Q: What does vdW-DF2 give for 1T-HfSe2 [P-3m1] (+1.5% uniaxial strain along [0001])?
A: The calculated lowest direct bandgap is 1.479 eV.
When unstrained HfSe2 (1T, P-3m1) is measured, the smallest direct gap is 2.02 eV (reflectivity).